Calculated properties

| compound | symmetry | method | calculated E$_{g}$^dir [eV] | measured |
|---|---|---|---|---|
| orthorhombic MgSiN$_{2}$ | - | HSE06@PBE | 5.778 | MgSiN2 (Pna21): smallest direct gap = 6.35 eV (film, optical transmittance) |
| rock-salt SrS | Fm-3m | PBE0@PBE | 4.777 | smallest direct gap = 4.83 eV (NaCl type, single crystal, 2 K, direct gap at X point) |